Simulation summary

V_O+NH near the interface of amorphous SiO2 on amorphous InGaZnO4, 1.3 Å into the amorphous InGaZnO4 from interface 1 by r²SCAN (remark: one site in one model; a metastable level in HSE06; the glass itself may hold the carrier; includes a wider rearrangement of the stack; the same calculation in HSE06 missed its lab check) -> (+1/0) charge transition level above the VBM of amorphous InGaZnO4 0.15 eV
gas-phase ligand-exchange reaction CuI + SiH2Cl2 → CuCl + SiH2ClI by transition-state theory with Eckart tunneling on PW6B95-D3(BJ)//ωB97X-D3(BJ) (remark: not checked against measurements) -> log10 of the bimolecular rate constant in cm³/(molecule·s) at 100 °C (high-pressure limit) -17.7, log10 of the bimolecular rate constant in cm³/(molecule·s) at 200 °C (high-pressure limit) -16.0, log10 of the bimolecular rate constant in cm³/(molecule·s) at 300 °C (high-pressure limit) -15.3, log10 of the bimolecular rate constant in cm³/(molecule·s) at 400 °C (high-pressure limit) -15.0
molybdenum (#229), freestanding (110) thin film (t = 2.23 nm), 10 atomic layers, 300 K, current along [1-1-1] by PBEsol on rescaled r²SCAN geometries (remark: not checked against measurements) -> width-normalised Sharvin conductance G_Sh/W 38.2 G₀/nm, conductance per unit cross-section in the ballistic limit 1.34 ×10¹⁵ S/m², ballistic conductance per unit area relative to bulk 1.03, σ/σ_bulk (same constant τ) 0.881
amorphous 5:1:3 indium-gallium-zinc oxide, O atom (bonded to 3 In and 1 Zn; 3.20 Å from the defect) at an O vacancy holding two H (charge 0; as two H on metals; the missing O was bonded to 3 In and 1 Zn; nearest metals In at 1.9 Å, In at 2.5 Å, In at 2.5 Å, Zn at 2.6 Å and In at 3.6 Å) by LAK on r²SCAN geometries (remark: such values missed their lab check; a learned potential made the glass) -> NQCC C_Q for ¹⁷O 2.75 MHz
(221) boundary between rutile SnO2 grains tilted symmetrically about [1-10] by r²SCAN -> distance of closest approach between O atoms 2.49 Å, shortest O-Sn distance 2.00 Å, distance of closest approach between Sn atoms 3.02 Å
splitting of CH3CH(C)OH* into co-products CH3CHC* and OH* on the (0001) face of cobalt by rev-vdW-DF2 -> d_TS(C-O), breaking bond 2.05 Å, transition-state imaginary-mode wavenumber with immobile slab atoms, sign dropped 384 cm⁻¹, total net Bader charge of the adsorbed species in the TS geometry -0.73 e, ZPE difference between transition state and initial state -0.10 eV
gaseous CrF2, name: chromium difluoride by ωB97M-V//ωB97X-D3(BJ) (remark: not checked against measurements) -> vertical ionization energy 10.07 eV, adiabatic ionisation energy 9.74 eV, VEA 1.01 eV, adiabatic electron affinity 1.53 eV, VDE (anion) 1.76 eV
the reaction 3 Mo(CO)6(g) + 2 SiH2I2(g) → Mo3Si(s) + SiI4(g) + 18 CO(g) + 2 H2(g) by CCSD(T) with measured sublimation enthalpies and rev-vdW-DF2's formation energy of the solid -> ΔH(298 K) of reaction 6.22 eV
polar orthorhombic (Pca21) Hf0.5Zr0.5O2 with Ce on 6.25% of the cation sites, (111) film at 0% biaxial strain, one quasi-random Hf15Zr15Ce2O64 cell, single domain, axis 1 the long one and 3 along the polarization as counted from fluorite by LDA (remark: not checked against measurements) -> effective d33 of a film clamped by its substrate, along the film normal -2.12 pm/V
Cl at the fcc Cu Σ27(115)[1-10] symmetric tilt grain boundary, one solute atom per 1.00 nm² by r²SCAN (remark: not checked against measurements) -> segregation energy to the free surface, referenced to a substitutional solute in bulk Cu, without solute migration to another surface site after cleavage (negative favours segregation) -3.40 eV
amorphous In-Ga-O with In:Ga = 1:2, O atom (bonded to 3 Ga; 3.27 Å from the defect) at an O vacancy holding two H (charge +2; as one H on metal and a hydroxyl; the missing O was bonded to 4 Ga; nearest metals Ga at 1.8 Å, Ga at 2.0 Å, Ga at 2.2 Å, Ga at 2.2 Å and Ga at 3.3 Å) by LAK on r²SCAN geometries (remark: such values missed their lab check; a learned potential made the glass) -> NQCC C_Q for ¹⁷O 4.38 MHz
non-crystalline Ga2O3, O atom (neighbours Ga at 1.86 Å (which has 5 O), Ga at 1.89 Å (4 O), Ga at 1.89 Å (4 O)), defect-free, quenched sample 3, 1 eV broadening, energy scale calibrated to ZnO's measured peak by r²SCAN with half a core hole (remark: such values missed their lab check; a learned potential made the glass) -> onset energy of the oxygen K-edge NEXAFS spectrum at the 0.25 Mb level 533.50 eV, absorption-weighted mean photon energy ⟨E⟩ at the O K edge from 528 to 548 eV 539.41 eV, 1st peak energy in O K-XANES (of 2 peaks) 535.5 eV, energy of the 2nd of 2 maxima in the oxygen K-edge X-ray absorption spectrum 538.1 eV
PH3* dissociation to PH2* + H* at the (0001) surface of ruthenium by r²SCAN+rVV10//rev-vdW-DF2 (remark: the same calculation in rev-vdW-DF2 missed its lab check; the saddle is mainly another motion than the bond's breaking) -> E_TS − E_IS, with the adsorbed reactant as initial state 0.04 eV, transition-state energy relative to the gas-phase reactant -1.81 eV
clean Si(100)-p(2×2) with buckled dimers, etch step CH3Cl(g) → CH3 (on 1 Si) + Cl (on 1 Si) (CH3Cl breaking its C-Cl bond), 1.18 nm² cell by r²SCAN+rVV10 -> interatomic Cl-C distance in the activated complex (bond cleaved by the reaction) 2.08 Å, lower bound on the imaginary frequency of the transition state 392 cm⁻¹
a-SiO2 with a surface OH coverage of 4.1 per nm², reaction O-H* + Hf(NO3)4 → O-Hf(NO3)3* + HNO3 at a full inhibitor layer of (dimethylamino)trimethylsilane (bound by SiMe3(NMe2) + H* → SiC3H9* + C2H7N; 2.8 per nm²), less one molecule per cell,, 1.45 nm² cell, gas at 10 Pa by transition-state theory on HSE06-D3(BJ)//r²SCAN+rVV10 (remark: not checked against measurements; one patch of a glass that a learned potential made; the slab has a lower form; with estimated vibrations) -> log10 of the site-normalised net rate (s⁻¹) at 150 °C, parallel reactions not considered 0.5, log10 of the site-normalised net rate (s⁻¹) at 250 °C, parallel reactions not considered 0.8, log10 of the site-normalised net rate (s⁻¹) at 350 °C, parallel reactions not considered 0.5
gas-phase reaction CH3CH(CH3)NC(CH3)NC(CH3)CH3 → CH3CHNC(CH3)NC(CH3)CH3 + CH3 by RPBE//PBE0-D3(BJ) (remark: not checked against measurements) -> heat of reaction, ΔH, at 298 K 249.0 kJ mol⁻¹
AlCl3 on the (0001) face of β-Si3N4 with surface densities of 6.0 nm⁻² Cl and 6.0 nm⁻² NH, coverage 0.67 per nm², intact by HSE06-D3//r²SCAN+rVV10 (remark: not checked against measurements; counts from the monomer, though the vapour can be largely dimers) -> ΔE_ads (negative means binding) -0.61 eV
the gas-phase reaction Nb(NMe2)5 → Nb(NMe2)4 + NMe2 by a collision-limit estimate on PBE0-D3(BJ) (remark: not checked against measurements) -> upper limit of log10 k∞ (k∞ in s⁻¹) at 200 °C -1.2, upper limit of log10 k∞ (k∞ in s⁻¹) at 300 °C 2.5, upper limit of log10 k∞ (k∞ in s⁻¹) at 400 °C 5.1
single In atom on freestanding monolayer 1H-WSe2 with an O_Se substitutional defect in the upper face by HSE06+rVV10 on r²SCAN+rVV10 geometries (remark: the same calculation in r2SCAN+rVV10 missed its lab check) -> binding energy at the most stable site, relative to the free atom (positive = bound) 1.37 eV, E_TS − E_free atom for penetration through the sheet 4.16 eV, energy change from an adatom on the pristine sheet to the most stable site -0.49 eV, transition-state energy for passing through the sheet, relative to an adatom on the pristine sheet 5.03 eV
HI adsorbed on the Ni(111) surface by optB88-vdW//rev-vdW-DF2 (remark: the same calculation in rev-vdW-DF2 missed its lab check on binding energies; some starts fell apart, so it may be short-lived) -> harmonic Gibbs free energy of adsorption at 10 Pa and 200 °C 0.47 eV, harmonic Gibbs free energy of adsorption at 10 Pa and 300 °C 0.68 eV, harmonic Gibbs free energy of adsorption at 10 Pa and 400 °C 0.90 eV
R-type (parallel) bilayer InSe sliding from the AbbA BccB state to the AbbA CaaC state, at +2% biaxial strain, sites lettered from the bottom, anions in capitals by LDA (remark: the same calculation in r2SCAN+rVV10 missed its lab check) -> width of a shear domain wall in the Frenkel–Kontorova model 3.02 nm
ZnO (P63mc) with Ti on 2.78% of the Zn sites (1.2×10²¹ cm⁻³), periodic array of neutral dopants, at the undoped r2SCAN lattice, no spin-orbit coupling by LAK on r²SCAN geometries (remark: not checked against measurements) -> zone-folding-corrected Fermi velocity ratio v_F(doped)/v_F(undoped band) 0.94, unfolded spectral weight at the Fermi wave vector k_F 83 %, Ti contribution to the band at the Fermi level 9.9 %, projected weight of the undoped band on the atom to be replaced, at the Fermi surface 1.2 %
MgCu2-type Al2Lu by r²SCAN -> lattice parameter a 7.7037 Å [measured: a = 7.744 Å (powder XRD)]
gas-phase reaction Ni(Me-amd)2 → Ni(CH3NCNCH3)(Me-amd) + CH3, Me-amd: N,N'-dimethylacetamidinate by a collision-limit estimate on CCSD(T)//PBE0-D3(BJ) with Lindemann falloff (remark: not checked against measurements) -> common logarithm of an upper bound to k in s⁻¹ at 300 °C, N2 bath gas at 100 Pa -10.7
the aqueous cleavage of the Si-O bond of Si(OSiH3)2F-OSiH3 (a cluster model of SiO2) by H3PO4, 3 further explicit waters, etchant at 1 mol/L, associative path by r²SCAN-D4/SMD//B3LYP-D4 (remark: this method missed its lab check; in ωB97M-V/SMD it lies below a neighboring minimum, so is no barrier from that side) -> relative Gibbs energy of TS2 (hydrogen transfer, 25 °C, separated reactants as zero) 45.8 kJ mol⁻¹, ΔG(TS3, Si–O cleavage) vs. separated reactants at 25 °C 55.7 kJ mol⁻¹
the gas-phase reaction Ir(MeCp)(CO)2 → Ir(MeCp)(CO) + CO by a collision-limit estimate on CCSD(T)//PBE0-D3(BJ) (remark: not checked against measurements; a ground state's spin is unsure) -> upper limit of log10 k∞ (k∞ in s⁻¹) at 200 °C -12.5, upper limit of log10 k∞ (k∞ in s⁻¹) at 300 °C -7.1, upper limit of log10 k∞ (k∞ in s⁻¹) at 400 °C -3.3
amorphous HfO2 surface with 6.7 OH nm⁻², etch step *Hf + *OH + HF(g) + H2O(g) → *Hf-F + H2O(g) + H2O(g) (HF turning OH into H2O, with H2O as the proton's relay), 1.19 nm² cell by RPBE//r²SCAN+rVV10 (remark: not checked against measurements; one patch of a glass that a learned potential made; the barrier may be largely the molecule's release from another site) -> ΔE‡ relative to the adsorbed state 0.41 eV, transition-state energy relative to the separated reactants -0.34 eV, reverse activation barrier relative to the adsorbed products 0.37 eV
amorphous In-Ga-Zn oxide (In:Ga:Zn = 2:1:1), O atom (bonded to 2 In and 2 Zn at 1.99 to 2.17 Å), defect-free, quenched sample 5 by LAK on r²SCAN geometries (remark: such values missed their lab check; a learned potential made the glass) -> NQCC C_Q for ¹⁷O 2.12 MHz
the gas-phase reaction TaBr5 + H2S → TaBr4(SH) + HBr by r²SCAN-D4//PBE0-D3(BJ) (remark: not checked against measurements; the saddle lies below the separated products; the barrier from the reactants' complex may be much higher) -> ΔH‡ (298 K), one step, relative to separated reactants 16.5 kJ mol⁻¹
beryllium oxide (#186), shear displacement of 1/3[1-100] across the (0001) slip plane, in the glide set, under 2% compressive biaxial strain in the plane by r²SCAN (remark: not checked against measurements) -> γ_us (normal relaxation only) 2008 mJ/m², u_max/u_slip on the γ-line, with relaxation only perpendicular to the slip plane 0.5, peak restoring shear stress from the GSFE curve, normal-only relaxation 41.84 GPa, GSFE at full slip (normal relaxation only) 54.6 mJ/m²
h-boron nitride, V_N–V_B center, at the measured lattice, charge -1, spin 1/2, about C2v symmetry, nucleus: B with 3 N at 1.44 to 1.47 Å, 2.87 Å from the atom with the most spin, mean of 2 alike by r²SCAN on HSE06 geometries -> C_Q(¹¹B) 3.65 MHz, site spin magnetisation (Voronoi-cell integration) -0.002 electrons
GaN (wurtzite), Zn content 25% and Si content 25% of cation sites, stress-free, one quasi-random Ga24Zn12Si12N48 cell, uniform polarization reversal through the layered hexagonal structure by r²SCAN+rVV10 (remark: not checked against measurements) -> energy barrier to polarisation reversal, ΔE_b 495.5 meV per formula unit, reaction energy of polarization switching, E_final − E_initial, without dopant rearrangement 11.3 meV per formula unit, c-axis spontaneous polarization, half the polarization change on switching 138.7 μC/cm2